r2SCAN gives a random bcc W0.5Mo0.5 alloy an a of 3.160 Å, a Mo-Mo bond length (average) of 2.735 Å, an average molybdenum-tungsten bond length of 2.736 Å and a W-W bond length (average) of 2.739 Å.

r²SCAN+rVV10 gives (Zn, Ti)-codoped w-AlN with Zn on 8.33% and Ti on 8.33% of cation sites ((0001) growth plane, +3% biaxial strain, disorder represented by a single quasi-random Al40Zn4Ti4N48 supercell) (remark: not checked against measurements) an a of 3.232 Å and a unit-cell dimension along the c axis of 4.872 Å.

PBEsol predicts that wurtzite Al0.75Sc0.25N containing 12.5 at.% boron relative to total cations (zero pressure, one Al30Sc12B6N48 SQS) (remark: not checked against measurements) has an a of 3.204 Å and a unit-cell dimension along the c axis of 4.843 Å.

PBEsol gives (Sr, Zr)-codoped w-AlN with Sr on 8.33% and Zr on 8.33% of cation sites (zero pressure, one Al40Sr4Zr4N48 SQS) (remark: not checked against measurements) an a of 3.225 Å and a unit-cell dimension along the c axis of 5.092 Å.

PBEsol predicts that perovskite BiAlO3 (stress-free, space group R3c, pseudocubic axes a ≤ b ≤ c) has a lattice constant a of 3.805 Å, a unit-cell dimension b of 3.805 Å, a length of lattice vector c of 3.805 Å and a Vf.u. of 55.08 Å³.

LDA gives polar orthorhombic (Pca21) ZrO2 with Ca on 3.12% of the cation sites and compensating vacancies on 1.56% of the O sites ((001) film at -2% biaxial strain, one quasi-random Zr31CaO63 cell) (remark: not checked against measurements) an a of 5.110 Å, a cell length b of 4.920 Å and a unit-cell dimension along the c axis of 5.126 Å.

r2SCAN gives (Be, Sn) co-doped layered hexagonal GaN with 16.7% Be and 16.7% Sn on the cation sites, layers held flat (zero pressure, one Ga32Be8Sn8N48 SQS) (remark: not checked against measurements) an a of 3.270 Å and a unit-cell dimension along the c axis of 4.933 Å.

LDA predicts that AlN:Gd (16.7 cat%), layered hexagonal structure with the layers fixed flat (lattice-matched in plane to wurtzite (0001), biaxially strained by -1%, one SQS supercell (Al40Gd8N48)) (remark: not checked against measurements) has an a of 3.176 Å and a unit-cell dimension along the c axis of 4.752 Å.

PBEsol predicts that perovskite CaTiO3:La,Al (3 La_Ca + 3 Al_Ti per 8 f.u.) (single SQS, zero stress, space group P1, pseudocubic axes with a ≤ b ≤ c) (remark: not checked against measurements) has a lattice constant a of 3.794 Å, a unit-cell dimension b of 3.806 Å, a length of lattice vector c of 3.810 Å and a Vf.u. of 55.03 Å³.

As measured, CdTi2 (I4/mmm) has a = 2.865 Å (C11b). PBEsol predicts that CdTi2 (I4/mmm, tetragonal) has a lattice constant a of 2.820 Å and a length of lattice vector c of 13.285 Å.

PBEsol predicts that rutile TiO2 with 2 Hf for Ti in 8 formula units (one quasi-random cell, stress-free, space group P1, the ideal rutile cell's axes a ≤ b) (remark: not checked against measurements) has a lattice constant a of 4.664 Å, a unit-cell dimension b of 4.668 Å, a length of lattice vector c of 3.009 Å, a Vf.u. of 32.76 Å³ and a maximum angular distortion of the unit cell from 90° of 0.2 °.

r2SCAN gives zb-AlN:Ca,Si with Ca on 8.33% and Si on 8.33% of cation sites (zero pressure, one Al40Ca4Si4N48 SQS) (remark: not checked against measurements) an a of 4.421 Å.

r²SCAN+rVV10 gives (Mg, Ti) co-doped layered hexagonal GaN with 8.33% Mg and 8.33% Ti on the cation sites, layers held flat (zero pressure, one Ga40Mg4Ti4N48 SQS) (remark: not checked against measurements) an a of 3.339 Å and a unit-cell dimension along the c axis of 4.605 Å.

When O2Pt (P42/mnm) is measured, a = 4.485, c = 3.13 Å (powder). r2SCAN predicts that rutile O2Pt (P42/mnm, tetragonal) (remark: the lattice has imaginary phonons at 295 K in one or more functionals) has a lattice constant a of 4.537 Å and a length of lattice vector c of 3.179 Å.

HSE06 predicts that wurtzite Al0.75Sc0.25N with C on 2.08% of the anion sites and O on 2.08% of the anion sites (stress-free, one quasi-random Al36Sc12CN46O cell) (remark: not checked against measurements) has an a of 3.230 Å and a unit-cell dimension along the c axis of 4.968 Å.

PBEsol predicts that wurtzite Al0.67Sc0.33N containing 16.7 at.% yttrium relative to total cations ((0001) growth plane, 0% biaxial strain, disorder represented by a single quasi-random Al24Sc16Y8N48 supercell) (remark: not checked against measurements) has an a of 3.413 Å and a unit-cell dimension along the c axis of 4.954 Å.

PBEsol predicts that rock salt GaN with Yb on 8.33% of the cation sites (stress-free, one quasi-random Ga44Yb4N48 cell) (remark: not checked against measurements) has an a of 4.278 Å.

r2SCAN gives Zn/Ti co-doped rocksalt AlN with 8.33% Zn and 8.33% Ti on the cation sites (zero pressure, one Al40Zn4Ti4N48 SQS) (remark: not checked against measurements) an a of 4.085 Å.

When OTi3 (P-31c) is measured, a = 5.141, c = 9.533 Å (298 K). r2SCAN predicts that OTi3 (P-31c, trigonal) has a lattice constant a of 5.133 Å and a length of lattice vector c of 9.467 Å.

r2SCAN gives wurtzite GaN with Yb on 25% of the cation sites (stress-free, one quasi-random Ga36Yb12N48 cell) (remark: not checked against measurements) an a of 3.328 Å and a unit-cell dimension along the c axis of 5.261 Å.

r²SCAN+rVV10 predicts that cubic zinc-blende Al0.67Sc0.33N with 50% of the cations substituted by Ga (zero pressure, one Ga24Sc16Al8N48 SQS) has an a of 4.593 Å.

r²SCAN+rVV10 predicts that rock salt GaN with Sb on 8.33% of the cation sites (stress-free, one quasi-random Ga44Sb4N48 cell) (remark: not checked against measurements) has an a of 4.293 Å.

LDA predicts that the perovskite compound SrTiO3 ((001)-oriented film fully strained on SrRuO3, P1 symmetry, pseudocubic axes a ≤ b) (remark: not checked against measurements; its symmetry isn't settled) has a lattice constant a of 3.864 Å, a unit-cell dimension b of 3.864 Å, a length of lattice vector c of 3.842 Å, a Vf.u. of 57.37 Å³ and an average cation–anion–cation bond angle between linked octahedra of 170.8 °.

In experiments on Al2IrLi (Fm-3m), a = 6.006 Å (diffraction). RPBE gives Al2IrLi (Fm-3m, cubic) a lattice constant a of 6.0797 Å.

r²SCAN+rVV10 gives (Li, P)-codoped w-AlN with Li on 12.5% and P on 12.5% of cation sites (zero pressure, one Al36Li6P6N48 SQS) (remark: not checked against measurements) an a of 3.093 Å and a unit-cell dimension along the c axis of 4.943 Å.

LDA predicts that wurtzite ZnO with La on 8.33% of the cation sites and compensating vacancies on 4.17% of the cation sites (stress-free, one quasi-random Zn42La4O48 cell) (remark: not checked against measurements) has an a of 3.204 Å and a unit-cell dimension along the c axis of 5.242 Å.

LDA gives rock-salt Al0.67Sc0.33N doped with 2.08 at.% La (cation basis) (zero pressure, one Al31Sc16LaN48 SQS) (remark: not checked against measurements) an a of 4.214 Å.

r2SCAN predicts that HfO2 (polar orthorhombic, Pca2_1) with Zr on 50% of cation sites, dopants filling adjacent cation planes in turn, the planes perpendicular to the orthorhombic c axis of the polar phase (supercell of Hf16Zr16O64, σij = 0 for all components) has an a of 5.267 Å, a cell length b of 5.050 Å and a unit-cell dimension along the c axis of 5.079 Å.

r2SCAN predicts that Zn/Si co-doped rocksalt GaN with 8.33% Zn and 8.33% Si on the cation sites (zero pressure, one Ga40Zn4Si4N48 SQS) (remark: not checked against measurements) has an a of 4.204 Å.

r2SCAN gives LuSn2 (Cmcm, orthorhombic) (c < a < b setting) a lattice constant a of 4.334 Å, a unit cell dimension b of 16.169 Å and a length of lattice vector c of 4.283 Å.

LDA predicts that the polar Pca2₁ phase of HfO2 with 9.38 cat.% Pb and compensating vacancies on 4.69% of O sites (zero pressure, one Hf29Pb3O61 SQS) (remark: not checked against measurements) has an a of 5.227 Å, a cell length b of 4.967 Å and a unit-cell dimension along the c axis of 5.060 Å.

LDA gives Zn/Ti co-doped rocksalt GaN with 8.33% Zn and 8.33% Ti on the cation sites (zero pressure, one Ga40Zn4Ti4N48 SQS) (remark: not checked against measurements) an a of 4.194 Å.